First-principles data

formula  symmetry  case  method  remark  theoretical band-gap energy [eV]  observed
KBC  P63/mmc  -  SCAN  -  0.4  -
B2NP  P3m1  at 4 GPa  LDA  -  0.0  -
CdZn3S3Te  Cm  -1.5% uniaxial strain along [100]  revPBE0  -  2.0  -
RbCl2  C2/m  on the lattice of CsCl2  BEEF-vdW  -  2.5  -
Ga6Se5S  P3m1, no. 156  at 3 GPa  r²SCAN+D3(BJ)  -  1.2  -
Th4N4Br3Cl  I4mm, no. 107  -  r²SCAN  -  3.0  -
SnSb2Te4  R-3m  -1.5% uniaxial strain along [1-100], other dimensions held  LC-ωPBE  -  3.4  -
RbZnSbI6  P312  -  RS-DDH  -  3.6  -
Cs2CdGeS4  I-4, no. 82  -  DD-RSH-CAM  -  4.1  -
GaBNP  P3m1, no. 156  -  PBE0@PBE  -  2.0  -
GeSi5C2  Pmm2, no. 25  -  HISS  doubtful  0.5  -
Ba3Zr2PbO9  P-3m1, no. 164  -2.25% biaxial strain in the (0001) plane  LAK  -  3.6  -
Y2PtCuAl4  Amm2, no. 38  -  r²SCAN+SOC  -  0.0  -
SrYCuS3  Cmcm, no. 63  -  HSE06  -  2.3  -
HfNbSi  Ima2, no. 46  -  HSE06  -  0.0  -
ScCu4ZnAl2  P4/mmm  on the lattice of TiCu4ZnAl2  HSE06  -  0.0  -
MnP-type PdSi  Pnma, no. 62  -1.2% biaxial strain in the (100) plane  optB88-vdW  -  0.0  unstrained PdSi (B31, Pnma): band gap = 0 eV (a metal, no gap)
Ag2CdGeSe3Te  Cm, no. 8  +1.6% biaxial strain in the (010) plane, other dimensions held  HSE06  -  0.6  -
Ga2TeSe  P-6m2, no. 187  +1.2% uniaxial strain along [11-20]  HSE06+D3  -  0.9  GaTe0.5Se0.5 (alloy, monoclinic, C2/m): band gap = 1.8 eV (nanostructure, photoluminescence)
TaNb4CN4  P3m1, no. 156  -  r²SCAN  -  0.0  -
MgHg2SSe2  Cmc21, no. 36  -  HSE06  -  1.3  -
TiO2  Pa-3, no. 205  on the lattice of GeO2  mBEEF  -  2.0  unstrained TiO2 (phase not stated): band gap = 3.0 eV (298 K)
Fe3Se  Cmcm, no. 63  -  LDA  -  0.0  -
La3Y3Zn3AlIn2  Imm2  -  TM  -  0.0  -